ordered Hg0.5Zn0.5Te [R3m]; PET-OMat-S (machine-learned potential); volume 33.1 Å³ per atom
CoNi3Si2 [P21/m]; PBE; density of states within about 0.4 eV of the Fermi level 0.510 states/eV per atom
Pb3SnNb2O9 [P4/mmm]; PBEsol; density of states within about 0.4 eV of the Fermi level 0.289 states/eV per atom
Au2O3 [Fdd2]; r2SCAN; lattice constant a 10.56 Å; lattice constant b 12.89 Å; lattice constant c 3.902 Å; density 11.05 g/cm³; mean distance to the nearest neighbour 1.984 Å; vs lab value: a = 10.52, b = 12.827, c = 3.838 Å (diffraction, on the paper's own axes), density = 10.61 g/cm³
Cd3Se2Te [Cmc21], [100] axis strained by -3.6%, remaining dimensions unchanged; r2SCAN; lowest optical phonon at the zone centre (negative if imaginary) 27.53 cm⁻¹
TaNbN2 [Pmm2], +4.5% shear strain between [100] and [001]; PBEsol; mean distance to the nearest neighbour 2.169 Å; shortest distance from N to its first shell of neighbours 2.158 Å; longest distance from N to its first shell of neighbours 2.285 Å
HfSiCSn [P3m1]; PET-OMat-S (machine-learned potential); volume 18.9 Å³ per atom
rhombohedral Sb; PET-MAD-S 1.6 (machine-learned potential); volume 31.7 Å³ per atom; vs lab value: volume = 30.21 Å³/atom (299 K, diffraction)
TaMo3As4 [P-6m2], [0001] axis strained by +2%, remaining dimensions unchanged; PBE; mean distance to the nearest neighbour 2.597 Å; shortest distance from Ta to its first shell of neighbours 2.625 Å; longest distance from Ta to its first shell of neighbours 2.625 Å
OsRhAl2 [Fm-3m]; PBEsol; elastic constant C44 134.4 GPa; Poisson's ratio (Hill average) 0.263; longitudinal speed of sound in a polycrystal 6.098 km/s; transverse speed of sound in a polycrystal 3.457 km/s; elastic Debye temperature 482.6 K
VMn3P4O16 [Pm]; PBE+U; magnetic moment 0.58 μB per atom
LaScBr4Cl2 [Pm], -0.75% [001] uniaxial strain; r2SCAN (remark: doubtful: the cell may not be fully relaxed); electron effective mass 2.22 electron masses
Pd2Au [Cmcm]; EAM (force field); volume 15.5 Å³ per atom
rock-salt InP [Fm-3m]; r2SCAN; density 5.835 g/cm³; mean distance to the nearest neighbour 2.748 Å; lattice constant a 5.495 Å; shortest distance from In to another atom 2.748 Å; vs lab value: InP (F-43m): density = 4.757 g/cm³
MoReS4, atomically thin sheet, under an in-plane biaxial strain of -1.6%; PW91+SOC; density of states within about 0.2 eV of the Fermi level 0.487 states/eV per atom
Ti2CO2 [I-4m2], under an applied pressure of 9 GPa; PBE; calculated smallest direct gap 0.732 eV
Sc2Ge2Te5 [P-3m1], +1% [11-20] uniaxial strain; rev-vdW-DF2; mean transverse strain -0.253 %
CaLa2Cu2O6 [I4/mmm]; SevenNet-0 (machine-learned potential); formation energy -2.33 eV per atom
ordered SrHf0.5Ti0.5O3 [P4/mmm], +1.2% [001] uniaxial strain; MACE-MPA-0+D3(BJ) (machine-learned potential); volume 13.1 Å³ per atom
YScSi2O7 [C2/c], ordered C2 structure with 33% unlike-atom pairs; PBEsol; highest zone-centre vibration of the computed cell 1095 cm⁻¹; energy relative to the C2 order with 100% unlike pairs 19.82 meV/atom
wurtzite AlN [P63mc], +1.6% equibiaxial strain in (10-10), other strain components zero; LDA; energy relative to the unstrained cell 7.690 meV/atom; mean in-plane stress, positive in tension 7.526 GPa
orthorhombic Cu2GeSe3, -1.5% biaxial strain parallel to (001); PBE; density of states within about 0.2 eV of the Fermi level 0.164 states/eV per atom; energy relative to the unstrained cell 2.277 meV/atom; mean in-plane stress, positive in tension -1.073 GPa
CeRuPO [P4/nmm], under an applied pressure of 20 GPa; PBEsol (remark: doubtful); magnetic moment 0.00 μB per atom; vs lab value: CeRuPO (tetragonal ZrCuSiAs type, P4/nmm) at ambient pressure: saturation moment per atom = 0.3 μB (single crystal, in a saturating field, in the basal plane, magnetization)
ordered Ba0.5Sr0.5WO3 [P4/mmm]; PET-OMat-S (machine-learned potential); lowest optical phonon at the zone centre (negative if imaginary) -190.5 cm⁻¹
WMoTeSe3 [P1]; LDA (remark: doubtful); electron effective mass 0.55 electron masses
LaAgCoGe2 [I-4m2]; PBEsol; volume 18.5 Å³ per atom
Co2PtPdSi4 [Pm]; LDA; calculated band gap 0.00 eV
Al4TiC4 [P-3m1], +2% [1-100] uniaxial strain; PBE; volume 11.4 Å³ per atom
Fe2ZrSi2 [I4/mmm]; PBEsol; lattice constant a 3.808 Å; lattice constant c 9.260 Å; density 6.408 g/cm³; mean distance to the nearest neighbour 2.359 Å
Hf2CrN3 [C2/c]; r2SCAN; density of states within about 0.4 eV of the Fermi level 0.370 states/eV per atom; spin polarisation near the Fermi level 31.39 %; largest spin moment on one atom 2.970 μB
CrB-type VB, -0.75% biaxial strain parallel to (001); PET-OMat-S (machine-learned potential); volume 9.0 Å³ per atom; vs lab value: unstrained VB (Cmcm): volume = 9.43 Å³/atom (diffraction)
CaMnS2 [R3m]; PBEsol (remark: not the ground state); largest spin moment on one atom 4.271 μB